Simulation summary

According to r2SCAN, InCrBF6 [P1] has a formation energy from the elements of -2.63 eV atom⁻¹.
At the PBEsol level, Ba4SiGe (11-20) [No. 166] (13.9 Å film) shows a workfunction of 2.49 eV.
At the PBEsol level, an Au(Zn) center (site 1 of 4) in Cd3HgZn4S8 [No. 6] (1 in 8) shows a theoretical energy gap between occupied and unoccupied states of 0.000 eV.
At the MVS level, CrNi2 [No. 139] shows a mean density of states in a window of roughly ±0.2 eV centred on EF of 1.096 states/eV per atom and a Fermi velocity averaged over the Fermi surface of 3.003 10⁵ m/s.
At the r2SCAN+D4 level, LiInSi2O6 pyroxene (001) (10.1 Å film) shows a VBM depth below vacuum of 6.24 eV.
According to HSEsol, a 2D slab of CaPb2O2Cl2 has a VBM depth below vacuum of 6.90 eV.
At the HSE12s level, Hf5In2 (100) [No. 12] (12.6 Å film) (remark: doubtful: it includes the strain energy of another functional's geometry) shows a surface energy of 2.02 J/m².
According to HSE06, a neutral In-on-As antisite (next to 4 In) in In3Al2P3As2 [Imm2] (30-atom cell, from the pure elements) (remark: doubtful: it includes the strain energy of another functional's geometry) has an E_f of 2.86 eV.
According to rev-vdW-DF2, In4AlGaP2Bi4 [C222] has a volume per atom of 33.0 Å³ per atom.
At the HSE06 level, Br substituting for S in Rh3Bi2S2 [I213] (1 in 8) (remark: doubtful: the cells may differ in a second way, such as a distortion that only some of them made, so their differences needn't come from the stated change) shows a substitution energy E_sub of 0.39 eV.
At the PBEsol level, an As(Co) center in L21 MnCo2Ge (25% As) shows a mean density of states in a window of roughly ±0.4 eV centred on EF of 0.919 states/eV per atom, a spin polarization P close to the Fermi level of -26.86 %, a net μ_spin per cell of 7.774 μ_B and a largest on-site spin moment of 2.845 μ_B.
At the r2SCAN level, an As(Sn) center in Zr5GaSn3 [No. 193] (1 in 12) shows a cell parameter a of 8.662 Å, a cell parameter along the c axis of 5.873 Å, a mean distance between the dopant and its 9 nearest neighbours of 2.965 Å and a relative change in mean atomic volume of -1.107 %.
At the r2SCAN level, lithium orthoantimonate (Li3SbO4) [No. 13] shows a volume per atom of 9.4 Å³ per atom. Measurements on Li3SbO4 (P2/c) find a volume of 9.49 Å³/atom (293 K, diffraction).
According to r2SCAN, the (110) surface of CaYAgAl [F-43m] (10.2 Å film) has a workfunction of 3.26 eV.
According to HSE06, AgZnGaSe3 (010) [No. 8] (6.0 Å film) has a VBM depth below vacuum of 6.19 eV.
At the HISS level, Sc5CoNi4 [P4/mmm] shows a magnetic moment of 0.27 μB per atom.
According to r2SCAN, a neutral Sb(Ni) center in half-Heusler NiMnSb [No. 216] (24-atom cell) (remark: doubtful: two programs disagree under PBEsol) has a net μ_spin per cell of 35.01 μ_B.
According to SOGGA, a vanadium substitutional on molybdenum in wolframite-type magnesium molybdate (1 in 4) has a substitution energy E_sub of 1.24 eV.
At the PBEsol level, Au2ZnGa2 [No. 164] shows a formation energy from the elements of -0.19 eV atom⁻¹.
According to r2SCANh, V substituting for Hf (site 2 of 3) in Hf3ZrS7Se [Pm] (1 in 6) (remark: doubtful: the moment doesn't fit the electron count, so bands are partly filled on this k-mesh) has a theoretical width of the largest electronic gap close to EF of 0.310 eV, a theoretical energy gap between occupied and unoccupied states of 0.000 eV, a net μ_spin per cell of 1.25 μ_B and a largest on-site spin moment of 1.392 μ_B.
At the HSE06 level, HfVO4 (010) [No. 13] (10.2 Å film) shows a theoretical band gap of 2.11 eV.
At the r2SCAN level, an Al(Sn) center (site 3 of 3) in BaSn3S4 [No. 6] (1 in 12) shows a substitution energy E_sub of 0.00 eV.
According to WC, Sr2SbBr (101) [No. 141] (11.6 Å film) has a theoretical band gap of 1.21 eV.
At the HSE06 level, Rh2ZnB (110) [No. 63] (11.2 Å film) shows a theoretical band gap of 0.00 eV.